## orthorhombic BaO3 [Aea2, #41]
r²SCAN+U ΔSCF, scaled to measurement results
estimated energy of the first Ce³⁺ 4f–5d absorption band: 3.09 eV

## Ba3Ga4O9 [P-1]
r²SCAN+U ΔSCF, scaled to measurement results
estimated energy of the first Ce³⁺ 4f–5d absorption band: 3.43 eV

## GGG garnet
PBEsol ΔSCF, scaled to measurement results
estimated energy of the first Ce³⁺ 4f–5d absorption band: 2.87 eV

## Na3GdI3Cl3 [R3]
r²SCAN+U ΔSCF, scaled to measurement results
estimated energy of the first Ce³⁺ 4f–5d absorption band: 3.42 eV

## monoclinic BaNa2O6Si2 [P2_1, #4]
PBEsol ΔSCF, scaled to measurement results
estimated energy of the first Ce³⁺ 4f–5d absorption band: 3.84 eV

## PbCl2-type barium dibromide
r²SCAN+U ΔSCF, scaled to measurement results
estimated energy of the first Ce³⁺ 4f–5d absorption band: 3.95 eV

## orthorhombic Al2CaSe4 [Fddd, #70]
r²SCAN+U ΔSCF, scaled to measurement results
estimated energy of the first Ce³⁺ 4f–5d absorption band: 2.92 eV

## cubic Ca3O4Sr [Pm-3m, #221]
r²SCAN+U ΔSCF, scaled to measurement results
estimated energy of the first Ce³⁺ 4f–5d absorption band: 2.67 eV

## monoclinic GdI6Na3 [C2, #5]
PBEsol ΔSCF, scaled to measurement results
estimated energy of the first Ce³⁺ 4f–5d absorption band: 3.33 eV

## rhombohedral Sr3Al2O6 (tristrontium aluminate) [R-3, #148]
PBEsol ΔSCF, scaled to measurement results
estimated energy of the first Ce³⁺ 4f–5d absorption band: 3.10 eV

## monoclinic Ba(SCN)2 (barium thiocyanate) [C2/c, #15]
r²SCAN+U ΔSCF, scaled to measurement results
estimated energy of the first Ce³⁺ 4f–5d absorption band: 3.31 eV

## orthorhombic La2O5Sr2 [Cmce, #64]
r²SCAN+U ΔSCF, scaled to measurement results
estimated energy of the first Ce³⁺ 4f–5d absorption band: 2.56 eV

## SrY2O4 [Pnma]
r²SCAN+U ΔSCF, scaled to measurement results
estimated energy of the first Ce³⁺ 4f–5d absorption band: 2.57 eV

## cuspidine-type Ga2Gd4O9
r²SCAN+U ΔSCF, scaled to measurement results
estimated energy of the first Ce³⁺ 4f–5d absorption band: 3.15 eV

## orthorhombic Lu2O5Zr [Cmcm, #63]
r²SCAN+U ΔSCF, scaled to measurement results
estimated energy of the first Ce³⁺ 4f–5d absorption band: 3.06 eV

## Ca3Al2O6 [P21]
PBEsol ΔSCF, scaled to measurement results
remark: in a strongly distorted host
estimated energy of the first Ce³⁺ 4f–5d absorption band: 2.84 eV

## hexagonal LuAlO3 (lutetium orthoaluminate) [P6_3cm, #185]
r²SCAN+U ΔSCF, scaled to measurement results
estimated energy of the first Ce³⁺ 4f–5d absorption band: 2.88 eV

## Ba3SrSb2O9 [P63/m]
r²SCAN+U ΔSCF, scaled to measurement results
estimated energy of the first Ce³⁺ 4f–5d absorption band: 3.25 eV

## tetragonal FNa5O16Si4Y4 [I-4, #82]
PBEsol ΔSCF, scaled to measurement results
estimated energy of the first Ce³⁺ 4f–5d absorption band: 3.72 eV

## monoclinic Ba2Br6Cd [P2_1/c, #14]
r²SCAN+U ΔSCF, scaled to measurement results
estimated energy of the first Ce³⁺ 4f–5d absorption band: 3.72 eV

## tetragonal BaCdCl4 [I4_1/a, #88]
r²SCAN+U ΔSCF, scaled to measurement results
estimated energy of the first Ce³⁺ 4f–5d absorption band: 3.81 eV